DFT results

compound; space group; system; functional; remark; result; measured
P1 Pt1 Y1; P-6m2, #187; -; r2SCAN meta-GGA; -; E_f -1.5 eV per atom; -
Bi1 Mg1 Tl1; Pnma, #62; -; r2SCAN meta-GGA; -; magnetic moment 0.0 μB/atom; -
Ba2Mg4Bi3Sb; P3m1; -; a search for surface states (r2SCAN); -; "calculated total extent of surface states into the band gap 0.00 eV; calculated energy by which filled surface states extend into the bandgap 0.00 eV; calculated band gap narrowing due to unoccupied surface states 0.00 eV"; -
Cu1 S4 W3; P-1, #2; no spin; r2SCAN meta-GGA; -; volume per atom 17 Å³ per atom; -
PdHf2Te2; I4/mmm; -; r2SCAN meta-GGA; -; "calculated density 9.91 g/cm^3; E_compound − E_competing phases 215 meV/atom; cohesive energy 4.93 eV per atom; density of states at the Fermi level 0.53 per eV per atom"; -
Al1 Ba1 H1 Si1; P3m1, #156; -; HSE06 hybrid DFT; -; calculated E_g (direct) 1.64 eV; -
SiGe:Ga (18% Ge, N_Ga = 10^19.18 cm⁻³, T_growth = 800 °C); -; -; VASP (PBEsol with hybrid band edges); -; "log10 p (cm^-3) 19.18; log10 dopant solubility [cm^-3] 19.54; dopant supersaturation -0.154 eV"; -
Al1 Ba1 Ir1(001) slab; P4/nmm, #129; -; r2SCAN+rVV10; -; electron work function 2.4 eV; -
Ba2 Cu7 Se6; Amm2, #38; -; r2SCAN meta-GGA; -; magnetic moment 0.0 μB/atom; -
Au1 Ir3 Rh6; P4/mmm, #123; -; r2SCAN meta-GGA; -; "calculated density 16.21 g/cm^3; E_compound − E_competing phases 40 meV/atom; cohesive energy 5.70 eV per atom; density of states at the Fermi level 0.97 per eV per atom"; -
NV⁻ in diamond at (−0.5, −0.5, 0)% strain; -; -; ΔSCF r2SCAN; -; ZPL energy 1.920 eV; -
HfSnO4; Cmmm; -; DD-RSH-CAM with spin-orbit coupling; -; calculated difference between the lowest direct and fundamental band gaps (E_dir − E_g) in DD-RSH-CAM 0.00 eV; -
VCr2C2; Cmcm; -; r2SCAN meta-GGA; -; calculated E_gap 0.0 eV; -
K1 Na5 O3; P4/nmm, #129; -; r2SCAN meta-GGA; -; E_f -1.3 eV per atom; -
Cs1 F2 Tl1(111) slab; P21/m, #11; -; r2SCAN+rVV10; -; surface energy σ 0.2 J/m2; -
contact with 2 atomic layers of AlP sandwiched between La and GaP(110); -; -; our DFT code (PBE); -; "electron SBH 1.42 eV; separation work 2.07 J/m2; index of interface behavior S 0.11"; -
In-doped SnO (10^19.7 cm⁻³) grown at 250 °C with an anion share of 1; -; -; VASP (PBEsol with hybrid band edges); -; "log10 p (cm^-3) 19.39; compensating charge density (log10 of the value in cm⁻³) 12.9"; -
Dy2S3; Pnma; -; r2SCAN meta-GGA; 4f moments left out; magnetic moment 0.0 μB/atom; -
In2PAs strained by +0.45% and capped with Al3GaAsSb3, anion layer first; -; -; HSE06 with PBE spin-orbit shift and PBE potential alignment; positive if it keeps its carrier in the second material; "valence-band lineup -0.361 eV; CBM offset 0.392 eV"; -
Li2 O1; Fm-3m, #225; -; r2SCAN meta-GGA; -; volume per atom 8 Å³ per atom; volume = 8.26 Å³/atom (diffraction)
Fe15 Ge13; R-3m, #166; -; r2SCAN meta-GGA; -; calculated E_gap 0.0 eV; -
Al20 Mg2 Sc1; Amm2, #38; no spin; r2SCAN meta-GGA; -; "calculated density 2.75 g/cm^3; cohesive energy 3.51 eV per atom; density of states at the Fermi level 0.356 per eV per atom"; -
CdI2-type VI2; -; -; r2SCAN+rVV10; -; volume per atom 32 Å³ per atom; -
Ge1 O6 Pb2 Si1; P-31c, #163; -; r2SCAN+rVV10; -; magnetic moment 0.0 μB/atom; -
Rb6Na2Nb2O9; P-1; interstitial O; DFT-LDA; -; "interstitial oxygen binding energy 1.41 eV; change in cell volume induced by one extra oxygen atom -6.4 Å3; O-induced change in net cell magnetic moment (one atom added) 0.00 μB"; -
Rh3Ru-covered ruthenium (0001) slab strained by −1.2%; -; -; RPBE with the computational hydrogen electrode; -; "η(ORR) 1.32 V; overpotential for H₂ evolution 0.18 V"; -
Na-doped SnS (10^16.3 cm⁻³) grown at 400 °C with an anion share of 1; -; -; our DFT code (r2SCAN); -; "log10 p (cm^-3) 19.78; thermal ionisation energy of the acceptor 0.00141 eV; dopant supersaturation -0.657 eV"; -
Cl16 Cu4 Ga3 Tl1; Cc, #9; -; r2SCAN meta-GGA; -; E_f -1.0 eV per atom; -
P1 Pb1 Pt5(111) slab; P4/mmm, #123; -; r2SCAN meta-GGA; -; electron work function 4.7 eV; -
O3 Y2; R-3c, #167; -; r2SCAN meta-GGA; -; "calculated density 5.15 g/cm^3; E_compound − E_competing phases 50 meV/atom; cohesive energy 7.17 eV per atom"; O3 Y2 (cubic, Ia-3): density = 5 g/cm³, cohesive energy = 7.2726 eV per atom (0 K)
Ga5 La3 Si1 Sr1; Amm2, #38; -; r2SCAN meta-GGA; -; volume per atom 26 Å³ per atom; -
Al2 Cl8 Mg1; C2/c, #15; -; r2SCAN+rVV10; -; volume per atom 25 Å³ per atom; -